At the hybrid DFT (HSE06) level, PtSn3S6Se2 (C2) shows a calculated smallest valence-to-conduction band gap at the same k-point of 1.696 eV. According to SCAN+rVV10, ZrTa6Nb2 (P-3m1) has a calculated band-gap energy of 0.00 eV. At the DFT (r2SCAN) level, In5P2Bi2Sb (C2) (biaxial ε_∥ = +0.75%, (001) plane) shows a cell parameter a of 14.27 Å, a length of lattice vector b of 6.425 Å, a c of 10.04 Å, a D_calc of 6.022 g/cm³, a ⟨d_NN⟩ of 2.674 Å and a min. Sb–1NN distance of 2.834 Å. According to DFT (r2SCAN), Ba2SrAlO (P4/mmm) has an atomic volume of 31.1 A^3/atom. At the hybrid DFT (HSE06) level, WMoSi4C6 (P3m1) (remark: doubtful: it includes the strain energy of another functional's geometry) shows a formation energy from the elements of 0.14 eV per atom. At the PBEsol+DMFT level, L12 FePd3 (Pm-3m) shows a largest persistent d-electron local moment in the paramagnet of 3.015 μ_B and a maximum short-time (τ = 0) d-shell moment of 3.119 μ_B. At the DFT-PBEsol level, FeAu8 (I4/mmm) shows an atomic volume of 16.5 A^3/atom. At the rigid-ion Morse (force field) level, LiAlSiGeO6 (P2) shows an atomic volume of 13.9 A^3/atom. According to r2SCAN+D3(BJ), Sn3Pt2S10 (P-3m1) has a cell parameter a of 3.611 Å, a c of 27.97 Å, a D_calc of 5.607 g/cm³ and a ⟨d_NN⟩ of 2.493 Å. According to AM05, RhIn2 (Fm-3m) has an electronic density of states near the Fermi level (within about 0.2 eV) of 0.513 states/eV per atom and an average Fermi velocity of 8.491 10⁵ m/s. According to DFT (r2SCAN), MgSc2SiN4 (I-42m) (fixed MgGa2SiN4 cell) has a c13 of 259.1 GPa, a c33 of 245.9 GPa, a c44 of 58.77 GPa, a VRH Poisson's ratio of 0.446, a polycrystalline P-wave velocity of 8.597 km/s and a transverse acoustic velocity v_T in polycrystalline form of 2.696 km/s. At the LAK level, Sc4PdPt2Ga (R-3m) (remark: doubtful: it includes the strain energy of another functional's geometry) shows a formation energy from the elements of -1.04 eV per atom. According to HISS, GdCoPb5 (P4/mmm) has an electronic density of states near the Fermi level (within about 0.2 eV) of 0.405 states/eV per atom, a degree of spin polarisation around E_F of -0.45 % and a largest single-site spin moment (m_max) of 7.199 μ_B. At the BEEF-vdW level, Rh5Co (P-3m1) (biaxial ε_∥ = -0.5%, (0001) plane) shows an electronic density of states near the Fermi level (within about 0.2 eV) of 1.281 states/eV per atom, a degree of spin polarisation around E_F of -7.81 % and a largest single-site spin moment (m_max) of 1.725 μ_B. According to SevenNet-0 (machine-learned potential), CaCu2Se2 (P-3m1) (remark: without LO-TO splitting) has a highest phonon wavenumber at q = 0 (without LO–TO splitting) of 191 1/cm. At the DFT-PBEsol level, Ba2BiNbO6 (C2/m) shows a calculated smallest valence-to-conduction band gap at the same k-point of 2.041 eV. Experiment gives Ba2BiNbO6 (double perovskite, R-3) a smallest direct gap of 3.24 eV (film, UV-vis transmission and reflection). According to PET-MAD-S 1.6 (machine-learned potential), tin telluride (P63/mmc) (fixed PbTe cell) has a c44 of 26.79 GPa, a VRH Poisson's ratio of 0.239, a polycrystalline P-wave velocity of 3.092 km/s, a transverse acoustic velocity v_T in polycrystalline form of 1.811 km/s and an elastic Debye temperature θ_D of 182.0 K. In the lab, unstrained SnTe (Fm-3m) shows a Poisson's ratio of 0.267 (isotropic average of measured elastic constants), a longitudinal speed of sound of 3005 m/s, or 3.005 km/s and a transverse speed of sound of 1838 m/s, or 1.838 km/s. In the lab, unstrained SnTe (phase not stated) shows a Debye temperature of 141 K (85 to 250 K, from 125Te recoil-free fraction, Debye model, Mössbauer recoil-free fraction). According to LDA (VWN), Co2PtPd (P4/mmm) (alternating spin-up and spin-down (100) planes) has an electronic density of states near the Fermi level (within about 0.4 eV) of 1.706 states/eV per atom and a largest single-site spin moment (m_max) of 1.709 μ_B. At the DFT (LDA) level, LaCoSi (P4/nmm) shows a magnetic moment per atom of 0.10 μ_B/atom. According to hybrid DFT (HSE06), Ca2Ti2SnO8 (C2/m) (+1.5% uniaxial strain along [001]) has a calculated band-gap energy of 4.72 eV. According to DFT-PBEsol, ZrMnPd6 (P4/mmm) has a c13 of 158.7 GPa, a c33 of 244.2 GPa, a c44 of 107.3 GPa, a largest single-site spin moment (m_max) of 3.961 μ_B, a VRH Poisson's ratio of 0.328 and a polycrystalline P-wave velocity of 5.107 km/s. According to r2SCAN+D3(BJ), AlBiSiS (P3m1) has an atomic volume of 26.3 A^3/atom. According to DFT-PBEsol, Co7Ni2Cu (P3m1) has a magnetic moment per atom of 1.22 μ_B/atom. At the SG4 level, Hf3Ti3CoSb2 (P-62m) shows an atomic volume of 18.5 A^3/atom. At the optPBE-vdW level, CdZnGe2As4 (I-4) (ε_[001] = +1.6%, uniaxial) shows an atomic volume of 25.5 A^3/atom. At the hybrid DFT (HSE06) level, Zn5Cu (P4/mmm) (fixed Ag5Cu cell) shows a calculated band-gap energy of 0.00 eV. At the DFT-PBEsol level, Au4NiGa (Cmmm) shows a formation energy from the elements of -0.09 eV per atom. At the PET-MAD-S 1.6 (machine-learned potential) level, CsNa2VO4 (I-42m) shows a K_0 of 46 GPa. At the PET-MAD-S 1.6 (machine-learned potential) level, Mg2AgAlS4 (Fmm2) shows an atomic volume of 22.0 A^3/atom. At the DFT (r2SCAN) level, HgBH5 (C2/c) shows a directionally averaged hole effective mass (harmonic mean) of 0.707 m₀. At the DFT-PBEsol level, InTaF6 (R-3) (remark: without LO-TO splitting) shows a highest phonon wavenumber at q = 0 (without LO–TO splitting) of 672 1/cm. At the DD-r2SCANH+SOC level, C4H7I2NSe2 (Cc) (fixed C4H7I2NS2 cell) shows a calculated band-gap energy of 3.68 eV.